DFT results

| formula | symmetry | case | functional | remark | result | measured |
|---|---|---|---|---|---|---|
| antifluorite lithium sulfide | Fm-3m | - | DFT (r2SCAN) | doubtful: it includes the strain energy of another functional's geometry | formation energy per atom -1.54 eV per atom | formation enthalpy -446 kJ/mol (298 K) |
| HfZr4Se10 (hafnium zirconium selenide) | C2/m | neutral Se monovacancy (site 1 of 5), 30-atom simulation cell | rVV10 | doubtful | total magnetic moment per cell 0.374 Bohr magnetons; maximum site-projected spin moment 0.045 Bohr magnetons | - |
| Mg2VNi9 intermetallic | P4/mmm | Ta replacing vanadium, 1-in-4 replacement | GAM | - | total magnetic moment per cell 7.394 Bohr magnetons; maximum site-projected spin moment 0.463 Bohr magnetons | - |
| La3Cu2Zn intermetallic | P4/mmm | (110) face, thickness t = 10.3 Å | vdW-DF3-opt2 | - | electronic DOS in a window of about ±0.2 eV centered on the Fermi energy 1.117 states/eV per atom | - |
| YCo3 intermetallic | C2/m | neutral Co monovacancy (site 1 of 3), 36-atom simulation cell | hybrid DFT (HSE06) | - | total magnetic moment per cell 38.06 Bohr magnetons; maximum site-projected spin moment 1.918 Bohr magnetons | - |
| Li2ZrO3 | Cmmm | (100) surface, 4.2 Å film | hybrid DFT (HSE06) | - | theoretical minimum direct energy gap 5.670 eV | bulk Li2ZrO3 (C2/c): smallest direct gap 5.5 eV (powder, UV-vis diffuse reflectance) |
| Pd2Au6Al | C2/m | (100) surface, 14.1 Å film | DFT (r2SCAN) | - | E_surf 1.03 J m⁻² | - |
| Zr4NiGa | I422 | (100) surface, 10.0 Å film | r2SCAN+rVV10 | - | electronic DOS in a window of about ±0.2 eV centered on the Fermi energy 1.157 states/eV per atom | - |
| SnAl2I2Br4 | P1 | - | SOGGA11 | - | mh* (harmonic average over directions) 1.652 m₀ | - |
| Mo2S2SeTe | P-6m2 | Br replacing Se, 1-in-6 replacement | PET-OMat-S+D3(BJ) (machine-learned potential) | - | energy of substitution 0.63 eV | - |
| L10 PtNi | P4/mmm | Ru replacing Ni, 1-in-16 replacement | DFT (r2SCAN) | - | energy of substitution 0.60 eV | - |
| strontium zinc oxide | Pna21 | - | hybrid DFT (HSE06) | - | theoretical largest gap near EF 3.623 eV; theoretical E_LUMO − E_HOMO 3.623 eV | SrZnO2 (Pnma): band gap 3.95 eV (nanostructure, optical absorption edge) |
| La2RuN3 (lanthanum ruthenium nitride) | Immm | C replacing N (next to 2 Ru), 1-in-15 replacement | DFT (r2SCAN) | - | lattice parameter along the a axis 3.669 Å; b lattice parameter 3.831 Å; lattice constant c 13.23 Å; average distance from the impurity site to the 2 nearest atoms 1.849 Å; lattice volume change on a per-atom basis 0.544 % | - |
| Bi4HgZnSr2Ba2 | Cm | - | PET-OMat-S+D3(BJ) (machine-learned potential) | - | bulk elastic modulus 29 GPa | - |
| Ta2NbWS8 | Pmm2 | - | MS-PBEl | - | electronic DOS in a window of about ±0.4 eV centered on the Fermi energy 0.517 states/eV per atom | - |
| In7N6As | P1 | neutral In vacancy (site 1 of 7), 28-atom cell, from the pure elements | DFT (r2SCAN) | - | E_form 1.90 eV | - |
| BeSe2 (beryllium selenide) | Pa-3 | - | MACE-MPA-0 (machine-learned potential) | - | formation energy per atom -0.20 eV per atom | - |
| NbK3O2SeS | Cm | - | hybrid DFT (HSE06) | - | cell volume per atom 29.1 Å3/atom | - |
| Cs3NaAu2As2 (cesium sodium gold arsenide) | Pm | - | SevenNet-l3i5 (machine-learned potential) | - | Debye characteristic temperature from elastic data 88.85 K | - |
| (11-20)-oriented AlGa4As4Sb surface | R3m | thickness t = 4.1 Å | DFT (LDA) | doubtful: it includes the strain energy of another functional's geometry | E_surf 0.64 J m⁻² | - |
| magnesium aluminate spinel | Fd-3m | Zn replacing Mg, 1-in-8 replacement | DD-r2SCANH | - | theoretical largest gap near EF 9.082 eV; theoretical E_LUMO − E_HOMO 9.082 eV | - |
| Mg4SiGeO8 | P3m1 | - | DFT-PBEsol | - | formation energy per atom -2.58 eV per atom | - |
| Y2FeC2 (yttrium iron carbide) | C2/m | (010) face, thickness t = 10.0 Å | v2-sregTM | - | electronic DOS in a window of about ±0.2 eV centered on the Fermi energy 0.570 states/eV per atom; spin polarisation near the Fermi level 14.58 %; maximum site-projected spin moment 1.735 Bohr magnetons | - |
| BaS3 | P21212 | La substituting for Ba (10-fold site), 1 in 8 | DFT (LDA) | doubtful | total magnetic moment per cell 0.002 Bohr magnetons; maximum site-projected spin moment 0.000 Bohr magnetons | - |